Computed values

formula  space group  system  theory  remark  result  measured
Br1 Na1 O3  P213, cubic  -  DFT (PBEsol)  -  calculated smallest valence-to-conduction band separation at the same k-point 4.55 eV  -
ZnCr2Se4  Fd-3m  -  BEEF-vdW  -  Cr spin moment 2.93 μB  ordered moment 3 μB (for Cr, 4.2 K)
zircon-type CeVO4  -  -  revPBE+D3  -  heat of formation -2.8 eV/atom  -
cubic NiCr2O4  -  -  MS2  -  mean atomic volume 10 Å^3/atom  volume 10.24 Å³/atom (302 K, diffraction)
P2 Pd3 S8  P-3m1, trigonal  -  DFT (PBEsol)  -  heat of formation -0.3 eV/atom  -
scheelite CaWO4  -  -  HSE06+D3  -  calculated energy band gap 5.8 eV  -
ThS  Fm-3m  -  vdW-DF3-opt2  -  lattice parameter along the a axis 5.693 angstrom  a = 5.68 Å (rock-salt)
As1 Ce1 Rh1  Pnma, orthorhombic  -  MS2, Reuss's bound, as under hydrostatic pressure  -  K0 107 GPa  bulk modulus 70 GPa (250 K, synchrotron powder XRD in a diamond anvil cell to 2.5 GPa)
rock-salt GdAs  -  -  vdW-DF-cx  -  mean atomic volume 25 Å^3/atom  volume 25.08 Å³/atom (diffraction)
Ho1 Rh2  Fd-3m, cubic  -  HSEsol  -  lattice parameter along the a axis 7.372 angstrom  a = 7.426 Å (C15 Cu2Mg type)
Al1 O3 Sm1  Pnma, orthorhombic  -  revPBE+D3  -  heat of formation -3.3 eV/atom  formation enthalpy -1790 kJ/mol (perovskite, 298 K)
delta-YH2  Fm-3m  -  BLYP  -  lattice parameter along the a axis 5.256 angstrom  a = 5.199 Å (diffraction)
Fe2Ge3  P-4c2  -  RPBE  -  Fe spin moment 0.83 μB  -
rock-salt CrN  Fm-3m  -  HSE06+D3  -  C33 691 GPa; C44 180 GPa; C66 180 GPa  -
SrIn2As2  P63/mmc  -  DFT-LDA  -  K0 54 GPa  -
Ba3 Gd2 P4 S16  Pbcn, orthorhombic  -  rVV10  in its own antiferromagnetic order  total magnetic moment per atom 0.0 Bohr magnetons per atom  -
wurtzite ZnO  P63mc  -  RPBE  -  static εr 11  static permittivity 8.33
3C-AlN  -  -  SCAN  -  calculated smallest valence-to-conduction band separation at the same k-point 4.91 eV  AlN (F-43m): smallest direct gap 5.93 eV (film, spectroscopic ellipsometry)
Al2W3O12  Pbcn  -  PBE0  -  K0 68 GPa  -
xenotime YPO4  -  on the r2SCAN structure  G0W0 from PBE  -  calculated energy band gap 9.0 eV  optical gap 8.55 eV (powder, 7 K, exciton peak in VUV luminescence excitation spectrum)
B6 O1  R-3m, rhombohedral  -  r²SCAN+D3  -  K0 240 GPa  bulk modulus 230 GPa (polycrystal)
rock-salt ZrN  Fm-3m  -  optB88-vdW  -  heat of formation -2.0 eV/atom  formation enthalpy -367.8 kJ/mol (powder, combustion calorimetry)
Al1 Zr3  Pm-3m, cubic  -  vdW-DF2  -  Zr spin moment 0.00 μB  -
inverse spinel CoFe2O4  Imma, orthorhombic  -  PBE+D3  D3 may have made this false  total magnetic moment per atom 0.4 Bohr magnetons per atom  CoFe2O4 (inverse spinel, Fd-3m): saturation moment per atom 0.529 μB (extrapolated to 0 K)
fluorite EuF2  -  -  RPBE  -  rigidity modulus μ of the isotropic aggregate 26.1 GPa; E_iso 67.6 GPa; effective isotropic Poisson ratio 0.294; C11 99.5 GPa; C12 32.4 GPa; C13 32.4 GPa  shear modulus 30.81 GPa (fluorite, 300 K, Hill average, ultrasonic pulse), Poisson's ratio 0.294 (fluorite, 300 K, Hill average, ultrasonic pulse), C11 121.6 GPa (fluorite, single crystal, 77 K, ultrasonic), C12 43.4 GPa (fluorite, single crystal, 300 K, ultrasonic)
spinel ZnCr2S4  -  -  B3LYP  -  heat of formation -1.1 eV/atom  -
Al1 Sc2  P63/mmc, hexagonal  -  r²SCAN+rVV10  -  energy of cohesion 4.44 eV/atom  -
Heusler Cu2NiSn  -  -  DFT (r2SCAN)  -  lattice parameter along the a axis 6.004 angstrom  a = 5.966 Å
Cs2HgCl4  Pnma  -  HSE06, corrected for spin-orbit coupling  -  heat of formation -1.6 eV/atom  -
B3 Cd4 Gd1 O10  Cm, monoclinic  -  DFT (r2SCAN)  -  calculated smallest valence-to-conduction band separation at the same k-point 2.72 eV  -
KI  Fm-3m  -  HSE06+D3  -  calculated smallest valence-to-conduction band separation at the same k-point 5.15 eV  band gap 6.2 eV (B1 (NaCl-type))
Na2Ti6O13  C2/m  -  DFT (r2SCAN)  -  lattice parameter along the a axis 15.147 angstrom; unit cell dimension b 3.733 angstrom; c-axis lattice parameter 9.215 angstrom; unit-cell angle β 98.94 degrees  -